DFT results

| Crystal | Symmetry | Case | Theory | Result | experimental value |
|---|---|---|---|---|---|
| zinc-blende gallium antimonide | F-43m | - | PBEsol on HSE06 bands with spin–orbit coupling | spherically averaged electron mobility μn (300 K) 35330 cm2/V·s; mean μe in the strained plane at 300 K 35330 cm2/V·s; electron mobility μe normal to the strain plane at 300 K 35330 cm2/V·s; directionally averaged hole mobility at 300 K 933.6 cm2/V·s; 300 K average hole mobility in the plane of the applied strain 933.6 cm2/V·s; 300 K hole mobility in the direction normal to the strained plane 933.6 cm2/V·s | electron mobility 4000 cm²/(V s) (ZnS type), hole mobility 0.085 m²/(V s) (300 K, pure) |
| Cd2C | Fm-3m | - | r2SCAN+rVV10 | volume per atom 16.4 Å³ per atom | - |
| stishovite (silicon dioxide) | P4_2/mnm | - | DFT (PBEsol) | hole eff. mass (directional harmonic avg.) 1.228 m_0 | - |
| B3 zinc(II) oxide | - | +1.2% uniaxial strain parallel to [110] | GW (G₀W₀@PBE) | theoretical Eg (direct) 1.783 eV | unstrained ZnO (zinc blende, F-43m): band gap 3.27 eV |
| RuMo | P-3m1 | - | DFT-LDA | near-Fermi-level density of states (DOS, window half-width ≈ 0.2 eV) 0.873 states/eV per atom; average vF 4.525 10⁵ m/s | - |
| diamond-cubic germanium | Fd-3m | +0.75% equibiaxial strain in (001) | LAK | energy relative to the unstrained structure 1.114 meV atom⁻¹; mean biaxial stress (tension positive) 0.939 GPa | - |
| face-centered cubic palladium | - | - | DFT (PBE) | volume per atom 15.3 Å³ per atom | volume 14.71 Å³/atom (diffraction) |
| TiZr2N3 | I4/mmm | - | PET-OMAD-S (machine-learned potential) | incompressibility 238 GPa | - |
| cubic BAs | F-43m | +2% biaxial strain in the (001) plane | DFT (PBEsol) | electron effective mass 0.30 m_0 | - |
| dibarium nitride (Ba2N) | R-3m | P = 1 GPa | PET-OMat-S (machine-learned potential) | volume per atom 32.8 Å³ per atom | Ba2N (R-3m) at ambient pressure: volume 35.03 Å³/atom (293 K, diffraction) |
| AlGaSb2 | P-4m2 | - | DFT (PBEsol) | incompressibility 53 GPa | - |
| Ni2CuSi | Fm-3m | at the lattice parameters of LiNi2Si | r2SCAN+rVV10 | near-Fermi-level density of states (DOS, window half-width ≈ 0.2 eV) 0.473 states/eV per atom; average vF 6.532 10⁵ m/s; largest on-site spin moment 0.000 μ_B | - |